Calculated properties

## lonsdaleite (carbon), (0001) plane strained biaxially by -2%
PBEsol results
lattice constant a: 2.448 Å
lattice constant c: 4.162 Å
density: 3.693 g/cm³
mean distance to the nearest neighbour: 1.508 Å
shortest distance from C to its first shell of neighbours: 1.508 Å
longest distance from C to its first shell of neighbours: 1.555 Å
experiment: unstrained C (P63/mmc): a = 2.52, c = 4.12 Å (diffraction); unstrained C (phase not stated): density 3.52 g/cm³ (denser of two forms listed)

## Ta3W4Ag (space group Pm), +1% uniaxial strain along [010]
PBE results
lattice constant a: 2.755 Å
lattice constant b: 4.702 Å
lattice constant c: 10.59 Å
density: 16.86 g/cm³
mean distance to the nearest neighbour: 2.739 Å
shortest distance from W to its first shell of neighbours: 2.691 Å